- Mg2Y2Cu [C2/c], neutral Y-site vacancy (VY), 30-atom simulation cell: DFT (r2SCAN) mean outward shift of the defect site's first shell of neighbours -0.037 Å, largest shift of a host atom 0.356 Å
- Nb2RhAl3 [P63/mmc], neutral Rh-site vacancy (VRh), 36-atom simulation cell: r2SCAN+D3(BJ)-ATM density of states within about 0.4 eV of the Fermi level 0.583 states/eV per atom
- CaTaGe(101) surface [P4/nmm], 7.2-Å-thick slab: hybrid DFT (HSE06) density of states within about 0.2 eV of the Fermi level 0.347 states/eV per atom
- SrIn2Bi(001) surface [Pmmn], 15.2-Å-thick slab: rev-vdW-DF2 work function 3.48 eV
- Mg4NiCu2 [R-3m], Zn substituting for Ni, 1 in 4: DFT (r2SCAN) lattice constant a 4.389 Å, lattice constant c 21.15 Å, mean distance from the doped site to its 14 nearest neighbours 2.868 Å, change in volume per atom 1.413 %
- AgCu4(101) surface [P4/nmm], 10.7-Å-thick slab: HSE12s density of states within about 0.2 eV of the Fermi level 0.236 states/eV per atom
- Cu3Au-type PdCu3(311) surface, 5.5-Å-thick slab: DFT (PBEsol) work function 4.70 eV
- Zr4ZnN3 [P63/mmc], neutral Zn interstitial, 48-atom cell: DFT (r2SCAN) density of states within about 0.4 eV of the Fermi level 0.304 states/eV per atom
- Mo [Im-3m], Ce substituting for Mo, 1 in 32: DFT (r2SCAN) (remark: doubtful) density of states within about 0.4 eV of the Fermi level 0.619 states/eV per atom
- pyrite-type tin(IV) oxide [Pa-3], substitutional Na impurity at the Sn site (NaSn), 1 out of 8: AM05 calculated widest gap near the Fermi level 1.069 eV, calculated gap between filled and empty levels 0.000 eV [expt.: undoped SnO2 (rutile, P42/mnm): band gap = 3.8 eV (powder, UV-vis-NIR diffuse reflectance)]
- Ti3NbN4 [Pm-3m], Fe substituting for Ti, 1 in 12: HISS (remark: doubtful: the cells may be in different spin or electronic states, so their differences needn't come from the stated change) density of states within about 0.4 eV of the Fermi level 0.239 states/eV per atom
- TaAl7 [Fm-3m], neutral Al on the Ta site (AlTa), 64-atom simulation cell: DFT (r2SCAN) mean outward shift of the defect site's first shell of neighbours 0.001 Å, largest shift of a host atom 0.041 Å